Calculated properties

## Co2Fe3, slab cut parallel to the (0001) plane, parent-cubic {111} orientation, with a thickness of about 8 Å
LDA results
work function φ: 4.6 eV

## WHfO4 in Pmmm
r2SCAN results
remark: doubtful
E_form: -2.8 eV/atom

## I2Sr in Pnma, orthorhombic, (100) surface plane, 18.9 Å thin film
HSE06@PBE results
E_vac − E_CBM: 2.1 eV

## Cd2ZnSeTe2 in Imm2, (010) surface, 4.4 Å film
PBEsol results
calculated direct band gap: 1.531 eV

## PdSe2 in Pa-3
MACE-MPA-0 (machine-learned potential) results
cell volume per atom: 20 Å³/atom
measured: PdSe2 (Pbca): volume 21.20 Å³/atom (diffraction)

## CO3Pb, slab cut parallel to the (010) plane, thickness ~8 Å, Se replacing the outermost O atoms
PW91 results
calculated electronic band gap: 1.7 eV

## LaNiSnH2 in P63/mmc, (11-20) surface, 8.9 Å film
MACE-MPA-0 (machine-learned potential) results
surface energy σ: 1.0 J m-2

## Cu2FeS4Sn in Fmm2, orthorhombic, Sn-site Al, 1 out of 4
PBEsol results
a: 7.553 Å
b-axis length: 7.527 Å
c: 10.51 Å
average distance from the impurity site to the 4 nearest atoms: 2.285 Å
change in cell volume per atom: -1.651 %

## GaAl2InO6 in Cm
GW (G0W0 from PBE) results
calculated electronic band gap: 4.0 eV

## Ruddlesden-Popper Ba2O4Zr in I4/mmm, tetragonal, Zr-site Sb, 1 out of 5
PBEsol results
ΔE_sub: 6.9 eV

## CNNbTi in C2/m, monoclinic, (010) surface plane, 6.1 Å thin film
PBEsol results
work function φ: 3.8 eV

## BiLa4Sb in I4mm, tetragonal
PET-MAD-S 1.6 (machine-learned potential) results
remark: without LO-TO splitting
ω_max(Γ): 117 1/cm

## C2SiV in P3m1, trigonal, (11-20) surface plane, 6.2 Å thin film
PET-MAD-S 1.6 (machine-learned potential) results
surface energy σ: 2.4 J m-2

## C2Ge2Mg2SSe in Fmm2, orthorhombic
r2SCAN results
E_form: -0.1 eV/atom

## In2Ga2P3As in R3m
r2SCAN results
a: 4.045 Å
c: 39.91 Å

## HfN3NbZr in I4mm, tetragonal, (110) surface plane, 6.7 Å thin film
PW91 results
work function φ: 2.2 eV

## B1 AsLa, (001) surface plane, 15.3 Å thin film
revPBE results
density of states within about 0.2 eV of the Fermi energy: 0.074 states/eV per atom

## rock-salt GdSb, Sb-site Pb, 1 out of 16
PBEsol results
a: 6.176 Å
average distance from the impurity site to the 6 nearest atoms: 3.112 Å
change in cell volume per atom: 0.218 %

## GaIn2P3 in P3m1, trigonal, neutral In vacancy (site 2 of 2), 24-atom cell, μ_i = μ_i(pure element)
PBE results
remark: doubtful: it includes the strain energy of another functional's geometry
formation energy E_f: 3.4 eV

## HfN4Ti3 in Cmmm, orthorhombic, N-site O (next to 1 Hf and 5 Ti), 25% O doping
r2SCAN results
density of states within about 0.4 eV of the Fermi energy: 0.362 states/eV per atom

## InAlPAs in P3m1, Si substituting for Al (site 1 of 3), 1 in 9
r2SCAN results
ΔE_sub: 2.0 eV

## InScCdO4 in R3m, Cl substituting for O (next to 3 Sc), 1 in 16
PBEsol results
remark: doubtful: the moment doesn't fit the electron count, so bands are partly filled on this k-mesh
net spin magnetization integrated over the cell: 0.519 Bohr magnetons
maximum atom-resolved spin moment: 0.057 Bohr magnetons

## B2 IrLu in Pm-3m, cubic, Lu-site Sc, 6.25% Sc doping
r2SCAN results
remark: doubtful
density of states within about 0.4 eV of the Fermi energy: 0.344 states/eV per atom

## AlGaInO6Sc in R3, rhombohedral
PBE results
cell volume per atom: 11 Å³/atom